First-principles data

Na2Pt (P63/mmc), +1.5% biaxial strain in the (10-10) plane
functional: LDA
minimum optical phonon frequency ω_min at the Γ point (imaginary modes negative): -40.01 cm⁻¹

TaWMoN3 (P-6)
functional: PBEsol
volume per atom: 10.9 Å³/atom

MoTaS2Se2 (P-6m2), +4.5% shear strain between [11-20] and [1-100]
functional: PBE+D3(BJ)
average nearest-neighbor distance ⟨d_NN⟩: 2.480 Å
smallest first-neighbour distance of molybdenum: 2.513 Å
first-shell Mo bond distance (max.): 2.545 Å

ZrTiO4 (Cm), -1.2% biaxial strain in the (010) plane
functional: PBEsol
a: 12.54 Å
length of lattice vector b: 3.895 Å
c-axis length: 6.703 Å
density: 4.306 g/cm3
average nearest-neighbor distance ⟨d_NN⟩: 1.902 Å
smallest first-neighbour distance of titanium: 1.764 Å
experiment: unstrained ZrTiO4 (orthorhombic, Pbcn): density 5.15 g/cm³ (theoretical density from unit cell)

trigonal Ge5Si3 (P3m1), under 6 GPa pressure
functional: Tersoff (force field)
minimum optical phonon frequency ω_min at the Γ point (imaginary modes negative): 79.21 cm⁻¹

orthorhombic TaNBr (Cmmm), under 8 GPa pressure
functional: PBE
first-shell Ta bond distance (max.): 2.065 Å
ΔV/V: -5.356 %

B2 CoFe (Pm-3m)
functional: WC
volume per atom: 11.0 Å³/atom
experiment: volume 11.66 Å³/atom (diffraction)

1H-CaAlSi (P-6m2), +0.5% isotropic strain within the (0001) plane
functional: r2SCAN
remark: without LO-TO splitting
highest-frequency Γ mode without LO–TO splitting: 447 cm⁻¹

tetragonal WTeMo2O12 (P4), -1.5% isotropic strain within the (100) plane
functional: PBEsol
volume per atom: 12.9 Å³/atom

WMoSe2Te2 (P21/m)
functional: PBE+D3(BJ)
density of states N(E) averaged over approximately E_F ± 0.4 eV: 0.308 states/eV per atom

CdBe4S5 (R3m)
functional: PET-MAD-S 1.6 (machine-learned potential)
bulk elastic modulus: 83 GPa

rhombohedral NaCu3O2 (R-3m), under 2.5 GPa pressure
functional: WC
directionally averaged hole effective mass (harmonic mean): 0.712 m₀

ScTeCl, 2D form
functional: HSE06
VBM depth below vacuum: 7.54 eV

orthorhombic Nb2WMoSe8 (Pmm2), -0.5% isotropic strain within the (010) plane
functional: r²SCAN+D3(BJ)
density of states N(E) averaged over approximately E_F ± 0.4 eV: 0.472 states/eV per atom

Co5Cu (P-3m1), -1.6% biaxial strain in the (0001) plane
functional: PBE
ε_zz (z normal to the (0001) plane): 0.925 %

orthorhombic AuScSn2O6 (Pmm2), under 10 GPa pressure
functional: LDA (VWN)
remark: doubtful: the gap is so narrow that the bands may be crossed or inverted
calculated minimum direct energy gap: 0.674 eV

hexagonal Zr4Al3 (P6/mmm), +2.4% isotropic strain within the (0001) plane
functional: CHGNet 0.3.0 (machine-learned potential)
volume per atom: 20.3 Å³/atom

rhombohedral CuNbO3 (R-3c)
functional: PBE
density: 6.019 g/cm3
average nearest-neighbor distance ⟨d_NN⟩: 1.999 Å
a: 5.211 Å
c-axis length: 14.39 Å
Cu-site bond length averaged over the 3 nearest neighbours: 1.994 Å

hexagonal TaNbN2 (P-6m2)
functional: PET-OMAD-S (machine-learned potential)
Voigt–Reuss–Hill shear modulus: 180.2 GPa
E_VRH: 451.6 GPa
elastic tensor component C11: 527.4 GPa
elastic tensor component C12: 202.3 GPa
elastic tensor component C13: 187.8 GPa
elastic tensor component C33: 538.5 GPa

orthorhombic Au2GaAl3 (Pmmm)
functional: PBE
density of states N(E) averaged over approximately E_F ± 0.2 eV: 0.391 states/eV per atom

anatase hafnium(IV) oxide
functional: LDA
remark: doubtful
average nearest-neighbor distance ⟨d_NN⟩: 2.034 Å
a: 3.946 Å
c-axis length: 10.40 Å
Hf-site bond length averaged over the 6 nearest neighbours: 2.058 Å

cubic Na3CoO3 (I-43m), -1.5% uniaxial deformation along [001]
functional: PBE
largest atomic spin magnetic moment: 2.669 μB
strain energy: 0.657 meV/atom
uniaxial stress (tension positive): -0.797 GPa

trigonal TiSiC2 (P3m1), -2.4% isotropic strain within the (0001) plane
functional: LDA
remark: doubtful
average electron effective mass: 0.35 m₀

orthorhombic W6Mo (Fmmm), +2% isotropic strain within the (010) plane
functional: PBE
volume per atom: 16.5 Å³/atom

WTe2, sheet, +1% biaxial strain in its plane
functional: WC
E_vac − E_CBM: 3.63 eV

In4TeSe2S (Fmm2)
functional: r2SCAN
volume per atom: 29.1 Å³/atom

rhombohedral AlIn (R-3m)
functional: PET-OMat-S (machine-learned potential)
remark: doubtful: it relaxed to a cell whose proportions differ from the given one's by over 8%
heat of formation: 0.20 eV per atom

trigonal GaAlSb2 (P3m1), +1% isotropic strain within the (11-20) plane
functional: MACE-MPA-0 (machine-learned potential)
remark: without LO-TO splitting
highest-frequency Γ mode without LO–TO splitting: 274 cm⁻¹

NbP (I41md), -4.5% biaxial strain in the (100) plane
functional: PBE
volume per atom: 15.2 Å³/atom

orthorhombic Ga3PAs2 (Imm2)
functional: GFN1-xTB (tight binding)
Debye temperature derived from elastic moduli: 299.9 K

tetragonal SrCaMn2Bi4 (P4mm), +2.4% uniaxial deformation along [100], cell otherwise fixed
functional: PBE
remark: not the ground state
net spin moment: 1.00 μB per atom

hexagonal AgCo3InBi (P-6m2)
functional: PET-OMat-S (machine-learned potential)
heat of formation: 0.48 eV per atom